Simulation summary

- Ir1 P1 S1 in Pmn2$_{1}$: DFT-PBEsol (remark: doubtful: it includes the strain energy of another functional's geometry) enthalpy of formation -0.79 eV per atom
- ordered Zr$_{0.5}$Hf$_{0.5}$N in P4/mmm: DFT-r2SCAN DOS within ~0.2 eV of E$_{F}$ 0.291 states/eV per atom, average Fermi velocity 10.73 10⁵ m/s
- Cl9 In5 in R$\bar{3}$c, at 1.5 GPa: DFT-PBEsol cell volume per atom 24.9 Å3/atom [measured: Cl9 In5 (R-3c) at ambient pressure: volume = 28.01 Å³/atom (diffraction)]
- K2SnCl6 in P21/c, +0.8% biaxial strain in the (010) plane: DFT-r2SCAN longest Sn bond length in the first coordination shell 2.454 angstrom
- N1 Ta1 in P6$_{3}$mc: DFT-r2SCAN (remark: doubtful) average Fermi velocity 2.539 10⁵ m/s
- Ag1 Cu1 Ni1 Sn1 in F$\bar{4}$3m: DFT-r2SCAN DOS within ~0.2 eV of E$_{F}$ 0.366 states/eV per atom, average Fermi velocity 9.051 10⁵ m/s
- ordered K$_{3}$Ta$_{0.5}$Nb$_{0.5}$Se$_{8}$ in C2, (001)-plane biaxial strain: -1%: SevenNet-0 (machine-learned potential) E$_{strained}$ − E$_{unstrained}$ 0.174 meV per atom, mean in-plane stress σ$_{∥}$ (positive = tensile) -0.087 GPa
- 1T-HfTe$_{2}$ in P$\bar{3}$m1: r2SCAN+D3(BJ) crystallographic density D$_{x}$ 7.818 g cm⁻³, mean distance to the closest neighbouring atom 2.878 angstrom, length of lattice vector a 3.968 angstrom, unit-cell parameter c 6.755 angstrom, average distance from the Te site to its 3 nearest neighbors 2.878 angstrom [measured: a = 3.949, c = 6.651 Å (octahedral coordination)]
- Mo2 S4 Se1 Te1 W1, ultrathin sheet, +1.5% equibiaxial in-plane strain: DFT-PBEsol mean distance to the closest neighbouring atom 2.444 angstrom, vertical height h between the lowest and highest atoms 3.660 angstrom, smallest first-neighbour distance of molybdenum 2.387 angstrom, longest Mo bond length in the first coordination shell 2.715 angstrom
- Fe7 Ni3 Pt4 in Pm: RPBE calculated bandgap energy 0.00 eV
- ordered In$_{0.75}$Ga$_{0.25}$As in Cm: DFT-PBE cell volume per atom 28.1 Å3/atom
- 2H-WSe$_{2}$: PET-OMat-S+D3(BJ) (machine-learned potential) lowest ω$_{opt}$(Γ) (< 0 if imaginary) 22.13 cm^-1
- ordered Bi$_{2}$Se$_{1.5}$Te$_{1.5}$ in Pm, (001)-plane biaxial strain: +1%: PBE+D3 (remark: doubtful: the k-points may have missed a band edge, or a crossing of bands) average electron effective mass 0.13 m₀
- ordered Ga$_{0.5}$Al$_{0.5}$P$_{0.5}$As$_{0.5}$ in Pmm2, -2.4% uniaxial deformation along [010]: PBE0@PBE calculated bandgap energy 2.30 eV
- ordered AlP$_{0.4}$As$_{0.6}$ in R3m: rev-vdW-DF2 average electron effective mass 0.33 m₀
- Al1 Co1 Pt1 in F$\bar{4}$3m: EAM (force field) isotropic aggregate V$_{P}$ 4.345 km s⁻¹, polycrystalline shear wave velocity 1.300 km s⁻¹, Debye temperature from elastic wave velocities 176.9 K
- ordered Sn$_{0.5}$Ge$_{0.5}$ in Pm: vdW-DF-cx cell volume per atom 29.6 Å3/atom
- Cr1 Nb1 O4 in Cmcm: DFT-PBE cell volume per atom 12.9 Å3/atom
- Ag3 B1 Se3 in R$\bar{3}$c: DFT-PBE (remark: doubtful: the gap is so narrow that the bands may be crossed or inverted) calculated bandgap energy 0.02 eV
- Nb2 O6 Pb1 Sr1 in P4/mmm: MACE-MPA-0 (machine-learned potential) elastic stiffness coefficient c$_{44}$ 37.90 GPa, Poisson's ratio (Voigt–Reuss–Hill average) 0.351, isotropic aggregate V$_{P}$ 5.972 km s⁻¹, polycrystalline shear wave velocity 2.863 km s⁻¹, Debye temperature from elastic wave velocities 400.1 K
- BaCaPd4Bi4 in I4/mmm: vdW-DF-C09 (remark: doubtful: it includes the strain energy of another functional's geometry) enthalpy of formation -0.39 eV per atom
- C1 N2 Ti2 W1 in Imm2: DFT-PBE enthalpy of formation -1.16 eV per atom
- Au1 Na1 Se1 in Cmme: SevenNet-l3i5 (machine-learned potential) enthalpy of formation -0.51 eV per atom
- zinc-blende Si$_{0.5}$Ge$_{0.5}$ in F$\bar{4}$3m: DFT-r2SCAN (remark: without LO-TO splitting) ω$_{max}$(Γ) 416 cm^-1 [measured: Si0.5Ge0.5 (diamond-type random alloy, Fd-3m): highest zone-centre phonon = 490 cm⁻¹ (film, 300 K, Raman scattering)]
- F8 In2 Ni1 in P2$_{1}$/c: PBE+U calculated gap between occupied and unoccupied bands at the sampled k-points (may overestimate the band gap, reported as 0 below 0.1 eV) 2.98 eV
- fcc Ru: LAK K$_{0}$ 279 GPa [measured: Ru (P63/mmc): bulk modulus = 320.8 GPa (298 K, isothermal)]
- Ag1 In1 Sn1 in P3m1: DFT (LDA) enthalpy of formation 0.06 eV per atom
- HfGeO4 in Cmmm: GW (G0W0 from PBE) calculated bandgap energy 3.03 eV
- Cs4CaPb3Br12 in Im-3m: DFT-PBEsol harmonic mean of the directional hole effective masses 0.262 m₀
- Ga1 Hg1 In1 Te4 in I$\bar{4}$, (001)-plane biaxial strain: +1.5%: HSE06@PBE calculated bandgap energy 1.16 eV
- Ge1 O4 Ti1 in Cmmm, lattice fixed to that of SiGeO$_{4}$: DFT-PBEsol calculated bandgap energy 1.44 eV
- MgSiN2 in P3m1, +1.5% biaxial strain in the (0001) plane: RPBE cell volume per atom 11.6 Å3/atom